First-principles data

[DFT-r2SCAN] ScYO3 (Ibca, #73): E_form = -3.83 eV/atom
[DFT-r2SCAN] B31 RhGe: volume per atom = 15.1 Å3/atom; vs experimental value: volume 15.01 Å³/atom (diffraction)
[DFT-r2SCAN] MgInS2 (Fd-3m), (210) surface: surface energy per unit area = 0.11 J/m^2
[isotropic Eliashberg theory in PBEsol] Ni2Y3B6 (Immm, #71): superconducting Tc within the isotropic approximation to Eliashberg theory = 0.4 K
[r²SCAN+D4] B2OS2 (P-3m1, #164): E_form = -1.15 eV/atom
[DFT-r2SCAN] Au4Nb (I4/mmm, #139): net spin moment = 0.00 μB/atom
[r²SCAN+rVV10] Sn2Zn3P4Te (I-4m2, #119): net spin moment = 0.00 μB/atom
[r²SCAN+rVV10] InGeSiP (Pmn21, #31): static k value = 13.1
[harmonic phonons (r²SCAN+U, with PBEsol+U's Born charges)] MoHoSr2O6 (P21/c, #14): minimum Γ-point optical phonon frequency using r2SCAN with a Hubbard U correction (imaginary modes negative) = 81 cm^-1, mean phonon wavenumber at the r²SCAN+U level = 296 cm^-1, vibrational zero-point energy at the r2SCAN+U level = 55.1 meV/atom, phonon ω_max (r2SCAN+U) = 787 cm^-1, r2SCAN+U rms vibrational amplitude of Sr per Cartesian direction at 0 K = 0.0422 Å, average Sr force constant from r2SCAN with a Hubbard U correction = 101 N/m
[DFT-r2SCAN] InTlS2-III, temperature: 300: κL,c(300 K) from DFT (r2SCAN) + phonon BTE = 0.93 W/m·K
[DFT-r2SCAN] SnBeAg2S4 (I-42m, #121): E_form = -0.51 eV/atom
[HSE06, with a core hole and no reference] Ca6La6ScGa6Al6Hf6SbO48 (P1): mean O 1s core-level binding energy from HSE06 core-hole calculations = 528.28 eV
[DD-r²SCANH with spin-orbit coupling] BiB2S4 (P4/nnc, #126): excess of the smallest direct bandgap over the fundamental bandgap at the DD-r2SCANH level = 0.08 eV
[DFT-r2SCAN] Tl2Ag2TeS (P21/m): bulk elastic modulus = 38 GPa
[DFT-r2SCAN] Ag3FeMn2 (P4/nmm, #129): modulus of elasticity in shear = 32 GPa, Young modulus = 87 GPa
[r²SCAN, static, by perturbation theory] Si2As2O7 (C2): maximum co-polarised NLO coefficient d in the static limit = 2.31 pm/V, static Kurtz–Perry effective NLO coefficient dKP = 1.30 pm/V